Computed values

HfMoCN (P-6), at 8 GPa by LAK => calculated energy band gap 0.0 eV
cubic ZnTe by hybrid DFT (HSE06) => calculated energy band gap 2.0 eV [lab value: band gap = 2.2 eV (cubic, 298 K)]
TiPBr (P3m1) by GW (G0W0 from PBE) => calculated energy band gap 1.6 eV
InAlPSb (Pmm2), at 1 GPa by DFT (PBE) => calculated energy band gap 0.0 eV
δ-AuSn, -4.5% biaxial strain in the (11-20) plane by WC => calculated energy band gap 0.0 eV [lab value: unstrained AuSn (B8_1, P63/mmc): band gap = 0 eV (a metal, no gap)]
ZrSnSe4 (P-3m1) by PBE+D3(BJ) (remark: doubtful: the gap is so narrow that the bands may be crossed or inverted) => calculated energy band gap 0.1 eV
NaMgPO3 (Cmcm) by DFT (PBEsol) => calculated energy band gap 0.0 eV
Ca2InTaO6 (P4/mmm) by HSEsol => calculated energy band gap 2.4 eV
YInAlN3 (P3m1), on the lattice of ScInAlN3 by DFT (PBE) => calculated energy band gap 1.5 eV
Ga2SeS, isolated sheet, -0.5% biaxial strain in its plane by HSE06@PBE => calculated energy band gap 3.2 eV
Ge2Bi3SbTe8, isolated sheet, -3% biaxial strain in its plane by DFT (PBE) => calculated energy band gap 0.9 eV
PbGe (R3m) by DFT (r2SCAN) => calculated energy band gap 0.0 eV
VNiF (R3m), -2.25% biaxial strain in the (0001) plane, other dimensions held by DFT (PBEsol) => calculated energy band gap 0.0 eV
half-Heusler YPtSb, +1% biaxial strain in the (001) plane by hybrid DFT (HSE06) => calculated energy band gap 0.8 eV [lab value: unstrained YPtSb (F-43m): band gap = 0.16 eV (high-temperature resistivity)]
La2FeAlO6 (R-3), -1.5% biaxial strain in the (0001) plane by DFT (PBE) (remark: not the ground state) => calculated energy band gap 0.6 eV
CdZnSe2 (P3m1) by GLLB-SC => calculated energy band gap 1.6 eV [lab value: CdZnSe2 (alloy, F-43m): band gap = 2.1 eV (experimental value quoted from Adachi's 2009 compilation)]
Cd5S4Se (Cm) by HSE06@PBE => calculated energy band gap 1.8 eV
Zn4Sn2SiGeN8 (P1) by DFT (PBE) => calculated energy band gap 1.1 eV
ilmenite-type MgGeO3 (R-3) by HSE06@PBE => calculated energy band gap 5.4 eV [lab value: MgGeO3 (Pbca): optical gap = 5.68 eV (polycrystal, 295 K, diffuse reflectance)]
Hf4S3Te3Se2, isolated sheet, -2% biaxial strain in its plane by WC => calculated energy band gap 0.0 eV
HfSi5N8 (Pm), on the lattice of GeSi5N8 by PBE0@PBE => calculated energy band gap 5.3 eV
Sr2VNbO6 (P4/mmm), -1.5% biaxial strain in the (001) plane by DFT (PBE) => calculated energy band gap 0.0 eV
ZnO (F-43m), +3% biaxial strain in the (111) plane by hybrid DFT (HSE06) => calculated energy band gap 2.1 eV [lab value: unstrained ZnO (zinc blende, F-43m): band gap = 3.27 eV]
Li2SrGa2 (I4/mmm), +3% biaxial strain in the (001) plane, other dimensions held by DFT (PBE) => calculated energy band gap 0.0 eV
GaTe, isolated sheet, -1% biaxial strain in its plane by r2SCAN+rVV10 => calculated energy band gap 1.9 eV
SrPbZr2O6 (Amm2) by HSEsol => calculated energy band gap 4.4 eV
TiMo2 (I4/mmm) by PW91 => calculated energy band gap 0.0 eV
In2GeSiO7 (Cm), +1.6% biaxial strain in the (001) plane by HSE06@PBE => calculated energy band gap 4.1 eV
InGa2P3 (Cmc21), -1% uniaxial strain along [100] by DFT-LDA => calculated energy band gap 0.8 eV
LiPdSi2 (Cmcm), on the lattice of LiNiSi2 by DFT-LDA => calculated energy band gap 0.0 eV
WMoS3Te (P3m1), -1.5% biaxial strain in the (0001) plane by LAK => calculated energy band gap 0.6 eV
Ag3SBr (R3), on the lattice of Ag3SI by HSE06@PBE => calculated energy band gap 1.4 eV [lab value: Ag3SBr (cubic anti-perovskite, Pm-3m): band gap = 0.97 eV (film, photothermal deflection spectroscopy)]